| Compound | Symmetry | System | Method | V/N [A^3/atom] | observed |
|---|---|---|---|---|---|
| CdAt2 | P42/nmc | - | rVV10 | 44 | - |
| NbPt2Zn3 | P4/mmm | - | TM | 15 | - |
| Ta2NbMo3C3 | P3m1 | - | GGA-PBEsol | 13 | - |
| Cu2BrI | P42cm | - | rVV10 | 27 | - |
| SrPdAs | P63/mmc | - | r²SCAN | 24 | - |
| tetragonal SiS2 | I-42d | +1.6% biaxial strain parallel to (110) | SOGGA11 | 27 | unstrained SiS2 (I-42d): volume = 21.34 Å³/atom (diffraction) |
| rhombohedral CdSnO3 | - | - | MACE-MPA-0 (machine-learned potential) | 14 | - |
| r-BN | R3m | at 1.5 GPa | r2SCAN+rVV10 | 8 | BN (F-43m) at ambient pressure: volume = 5.91 Å³/atom (diffraction) |
| ZrNiCuAl | F-43m | - | rev-vdW-DF2 | 15 | - |
| TaMo3Se7Te | P3m1 | at 4.5 GPa | BEEF-vdW | 21 | - |
| WTiC2 | R-3m | - | GGA-PBEsol | 10 | - |
| MnGa2Se4 | I-4 | - | LDA | 23 | volume = 24.76 Å³/atom (diffraction) |